Simulation summary

rhombohedral BaTiO3 [R3m]
functional: DFT-r2SCAN
remark: doubtful: it includes the strain energy of another functional's geometry
energy relative to the P4mm phase: -1.46 meV/atom

ordered TiSe1.5S0.5, 2D form, under an in-plane biaxial strain of +1.5%
functional: DFT-PBE
electron affinity (EA): 5.67 eV

CdZn3S3Se [P3m1]
functional: PET-OMat-S (machine-learned potential)
elastic stiffness c44: 23.17 GPa
Poisson's ratio (Voigt–Reuss–Hill average): 0.306
polycrystalline longitudinal sound velocity: 4.632 km s⁻¹
polycrystalline transverse sound velocity: 2.451 km s⁻¹
elastic Debye temperature θD: 289.0 K

PbCu2O3 [Cmmm]
functional: DFT-r2SCAN
DOS within ~0.2 eV of EF: 0.323 states/eV per atom

B2 AlRu [Pm-3m], -3% strain applied along the [111] axis
functional: DFT-PBEsol
atomic volume: 13.0 A^3/atom
experiment: unstrained AlRu (Pm-3m): volume = 13.39 Å³/atom (diffraction)

WRu [Imma]
functional: DFT-PBE
heat of formation: 0.10 eV/atom

SrMgGe [F-43m], keeping the CaMgGe lattice
functional: DFT (LDA)
elastic stiffness c44: 20.50 GPa
Poisson's ratio (Voigt–Reuss–Hill average): 0.316
polycrystalline longitudinal sound velocity: 4.940 km s⁻¹
polycrystalline transverse sound velocity: 2.563 km s⁻¹
elastic Debye temperature θD: 295.6 K

Ag2Pb [P6/mmm]
functional: DFT-PBE
calculated density: 10.40 g cm⁻³
mean nearest-neighbor separation: 2.957 Å
cell parameter a: 4.863 Å
c-axis lattice parameter: 3.295 Å
mean distance d_avg of the 14 nearest atoms from the Pb site: 3.261 Å

ScNbGe4 [F222]
functional: PET-OMAD-S (machine-learned potential)
bulk elastic modulus: 114 GPa

B2 NbRu [Pm-3m]
functional: DFT-PBE
atomic volume: 16.1 A^3/atom
experiment: volume = 16.14 Å³/atom (diffraction)

t-ZrO2
functional: DFT-r2SCAN
calculated Eg (direct): 4.724 eV
experiment: ZrO2 (tetragonal, P42/nmc): smallest direct gap = 5.87 eV (film, nanostructure, 5 nm layers in Al2O3 nanolaminate, Al2O3 absorption subtracted, optical transmission and reflection)

NaCl-type SnS
functional: DFT-r2SCAN
Voigt–Reuss–Hill shear modulus: 33.44 GPa
aggregate Young's modulus Y (VRH): 84.46 GPa
elastic stiffness c11: 145.2 GPa
elastic stiffness c12: 16.50 GPa
elastic stiffness c44: 20.89 GPa
Poisson's ratio (Voigt–Reuss–Hill average): 0.263
experiment: SnS (Pnma): shear modulus = 23.1 GPa (at room temperature, from the speeds of sound, on a sintered polycrystal), Young's modulus = 39.6 GPa (ultrasonic pulse echo), Poisson's ratio = 0.251 (polycrystal, 97% dense, ultrasonic longitudinal and transverse speeds)